DFT results

At the r2SCAN level, Cs2KLaP2 (Ibam) shows a crystal density of 3.55 g/cm³, an E_hull (compound itself excluded from the hull) of 2 meV/atom and a cohesive energy Ec of 2.98 eV per atom.
According to HSE06, Cs2SbF5 (I4mm) has a computed electronic band gap of 6.00 eV.
According to r2SCAN+rVV10, TiNiAs (P-62m) has a mean atomic volume of 13.6 Å3/atom.
At the r2SCAN+rVV10 level, Pb6Mg2Ge11O30 (R-3) shows a crystal density of 6.35 g/cm³, an E_hull (compound itself excluded from the hull) of 44 meV/atom and a cohesive energy Ec of 4.94 eV per atom.
At the r2SCAN level, Na2PdTe (P63/mmc) shows an enthalpy of formation of -0.66 eV per atom.
At the r2SCAN level, AgHgAuS2 (P21) shows a shear modulus G of 13 GPa and a Young's modulus E of 37 GPa.
According to PBEsol+DMFT at 600 K, paramagnetic, FeScO2 (R-3m) (double counting: following, kelvin: 600) has a paramagnetic DFT+DMFT gap of 1.1 eV, a largest long-lived local moment along one axis in paramagnetic DMFT of 3.1 μB and a max. local √⟨m_z²⟩ (DMFT) of 3.13 μB.
According to HSE06, Tl3AsS3 (R3c) has a computed direct gap Eg^dir of 1.96 eV.
According to PBE, CeIrPt2Si2 (Cmmm) has a maximum local moment m_max of 0.88 μB, a saturation magnetisation μ_0M_s of 0.11 T, an absolute spin polarisation at the Fermi level of 72 % and an energy of the lowest non-ferromagnetic order relative to the ferromagnetic state of 3 meV per magnetic atom.
According to r2SCAN, HfCrP (Pnma) has a net magnetization of 0.00 μ_B/atom.
According to r2SCAN, chromium oxide hydroxide (Pnma) has a maximum local moment m_max of 2.37 μB, a saturation magnetisation μ_0M_s of 0.00 T and an energy of the lowest non-ferromagnetic order relative to the ferromagnetic state of -7 meV per magnetic atom.
At the r2SCAN+rVV10 level, Th7Sb4Te8 (Pm) shows a mean atomic volume of 31.2 Å3/atom.
At the r2SCAN level, EuNiAs (P63/mmc) shows a crystal density of 7.88 g/cm³, an E_hull (compound itself excluded from the hull) of -18 meV/atom, a cohesive energy Ec of 4.21 eV per atom and a Fermi-level density of states of 1.19 per eV per atom.
According to r2SCAN+rVV10, KSrBi (P4/nmm) has a net magnetization of 0.00 μ_B/atom.
According to optB86b-vdW, SiHClF2 (Cmc21) has a crystal density of 1.85 g/cm³ and an E_hull (compound itself excluded from the hull) of 6 meV/atom.
At the r2SCAN+rVV10 level, RbTaCl6 (C2/c) shows a mean atomic volume of 26.7 Å3/atom.
At the r2SCAN level, Ba2Rh9In7 (P6/mmm) shows a crystal density of 8.96 g/cm³, an E_hull (compound itself excluded from the hull) of 30 meV/atom, a cohesive energy Ec of 4.30 eV per atom and a Fermi-level density of states of 0.49 per eV per atom.
At the r2SCAN+rVV10 level, KTcCl6 (I-4) shows a crystal density of 2.70 g/cm³, an E_hull (compound itself excluded from the hull) of 56 meV/atom and a cohesive energy Ec of 3.19 eV per atom.
At the r2SCANh level, InTaO4 (Pnc2) shows a mean atomic volume of 12.0 Å3/atom. In experiments on InTaO4 (P2/c), the volume is 11.98 Å³/atom (diffraction).
At the r2SCAN+U level, Na2NiRuO6 (P21/c) shows a maximum local moment m_max of 1.60 μB, a saturation magnetisation μ_0M_s of 0.00 T and an energy of the lowest non-ferromagnetic order relative to the ferromagnetic state of -65 meV per magnetic atom.
At the r2SCAN level, KNbSe2 (P63/mmc) (spin-paired calculation) shows an enthalpy of formation of -1.18 eV per atom.
According to r2SCAN+rVV10, K2TeCl2F4 (I4/mmm) has a shear modulus G of 5 GPa and a Young's modulus E of 13 GPa.
According to an optimally tuned hybrid, lithium fluorosilicate (P-31m) has a computed electronic band gap of 14.93 eV.
At the r2SCAN level, TiNbS4 (P2/m) shows an enthalpy of formation of -1.33 eV per atom.
At the r2SCAN+rVV10 level, Fr4TlIBr4 (P4mm) shows a crystal density of 6.39 g/cm³ and an E_hull (compound itself excluded from the hull) of 9 meV/atom.
According to GW (G0W0@r2SCAN), potassium plumbate (Cmc21) (start: r²SCAN) has a computed electronic band gap of 3.34 eV.
According to HSE06, BaSi6N8 (Imm2) has a computed direct gap Eg^dir of 4.94 eV.
According to r2SCAN, BaPd2GeAs (I4/mmm) has a mean atomic volume of 21.1 Å3/atom.
According to HSE06, NaSb (P21/c) has a computed direct gap Eg^dir of 1.11 eV. Experimentally, NaSb (P21/c) has a band gap of 0.8 eV (monoclinic, approximate).
According to r2SCAN, Li2RhAg (Fm-3m) has an enthalpy of formation of -0.05 eV per atom.
At the r2SCAN level, U2OsIr5 (P4/mmm) shows a mean atomic volume of 16.2 Å3/atom.
At the r2SCAN+rVV10 level, BaCa2Br6 (C2/c) shows a net magnetization of 0.00 μ_B/atom.